DFT results

According to RPA@r2SCAN, Al₂Pt₃Sc (P4/mmm) has a formation energy from the elements of -1.09 eV/atom.

At the PET-MAD-S 1.6 (machine-learned potential) level, VTiC (Cmmm) (remark: without LO-TO splitting) shows a highest-frequency Γ mode without LO–TO splitting of 689 cm⁻¹.

According to DFT (PBEsol), Al₃NP₂ (P4̄m2) (+1.5% uniaxial deformation along [001]) (remark: without LO-TO splitting) has a highest-frequency Γ mode without LO–TO splitting of 576 cm⁻¹.

According to DFT (r2SCAN), Pd₂ZrLaGe₂ (P3̄m1) (lattice parameters set to LaZrNi₂Ge₂ values) (remark: without LO-TO splitting) has a highest-frequency Γ mode without LO–TO splitting of 280 cm⁻¹.

At the HSEsol level, TiTa₂ZrSi₂ (Cm) shows a N(E) within ~0.2 eV of EF of 0.472 states/eV per atom.

According to DFT (r2SCAN), Zn₄TaZr (F4̄3m) (remark: without LO-TO splitting) has a highest-frequency Γ mode without LO–TO splitting of 302 cm⁻¹.

According to DFT (LDA), Al₂Ti₆C (Fm3̄m) (remark: doubtful) has a formation energy from the elements of -0.44 eV/atom.

At the DFT (PBEsol) level, Ta4CuAg2 (Cmmm) shows a wavenumber of the lowest-lying optical phonon at the Brillouin zone centre (negative if imaginary) of 65.09 cm⁻¹.

According to hybrid DFT (HSE06), AlGa₂P₃ (P3m1) (lattice parameters set to Ga₂AlAs₃ values) has a calculated minimum vertical band gap of 1.848 eV.

At the PET-OMAD-S (machine-learned potential) level, Ga₂Tl₂STe₃ (P3m1) (remark: doubtful: it includes the strain energy of another functional's geometry) shows a formation energy from the elements of -0.16 eV/atom.

According to LAK, Pd₅MgP (P4/mmm) has a N(E) within ~0.2 eV of EF of 0.273 states/eV per atom.

According to hybrid DFT (HSE06), Al₃ScAsS₃ (Immm) (remark: doubtful: the cell and its end members may not have kept one structure) has a formation energy referenced to the I4/mmm phases of Sc₄AsS₃ and Al₄AsS₃ of 90.03 meV atom⁻¹.

At the PET-OMat-S (machine-learned potential) level, MoHf₃C₄ (Pmmm) shows a wavenumber of the lowest-lying optical phonon at the Brillouin zone centre (negative if imaginary) of 97.63 cm⁻¹.

According to DFT (r2SCAN), Ni₃PtGe₂ (P4mm) has an average volume per atom of 12.9 Å³ per atom.

According to PET-MAD-S 1.6 (machine-learned potential), ZnP₂ (Pna2₁) has a GH of 46.65 GPa, an E_Hill of 114.8 GPa, a Poisson's ratio (Voigt–Reuss–Hill average) of 0.231, a longitudinal sound velocity vl (polycrystalline) of 6.102 km s⁻¹, a transverse elastic wave velocity in the polycrystal of 3.610 km s⁻¹ and a Debye temperature from elastic wave velocities of 440.9 K. Experiment gives ZnP2 (P43212) a shear modulus of 39.3 GPa (by ultrasound, on a single crystal). Experiment gives ZnP2 (α, P41212) a Debye temperature of 465 K.

At the DFT (PBEsol) level, AlGa₂P₂N (Cm) (remark: without LO-TO splitting) shows a highest-frequency Γ mode without LO–TO splitting of 661 cm⁻¹.

At the MACE-MPA-0+D3(BJ) (machine-learned potential) level, GaAlY₂O₆ (P2₁/c) shows a bulk elastic modulus of 193 GPa.

At the WC level, ZrScSi₂P₂ (P4mm) shows a calculated E_gap of 0.00 eV.

According to rMS-RPBEl, Rb₂K₂CsF₅ (C2/m) has a calculated minimum vertical band gap of 6.744 eV.

According to rVV10, SnS2 (R-3m) has an average volume per atom of 23.6 Å³ per atom.

At the MS0 level, MoTl₂O₂S₂ (C2/c) shows a calculated minimum vertical band gap of 2.514 eV.

According to hybrid DFT (HSE06), PbCu₂GeCl₆ (R3̄) (remark: doubtful: the cell's symmetry or starting geometry may have kept it from a lower structure) has a calculated E_gap of 3.20 eV.

According to DFT (PBEsol), ScK₂SbTe₃S (Pm) (-1.2% uniaxial deformation along [001]) has an E_strained − E_unstrained of 0.582 meV atom⁻¹ and a longitudinal stress in uniaxial tension (+) or compression (−) of -0.503 GPa.

At the MACE-MPA-0 (machine-learned potential) level, Ni₂Sr₂SiGe₅ (Amm2) shows a GH of 38.67 GPa, an E_Hill of 98.99 GPa, a Γ-point frequency of the computational cell's topmost phonon branch of 288.4 cm⁻¹, a formation energy referenced to the I4mm phases of SrNiSi₃ and SrNiGe₃ of 5.435 meV atom⁻¹, a Poisson's ratio (Voigt–Reuss–Hill average) of 0.280 and a longitudinal sound velocity vl (polycrystalline) of 4.634 km s⁻¹.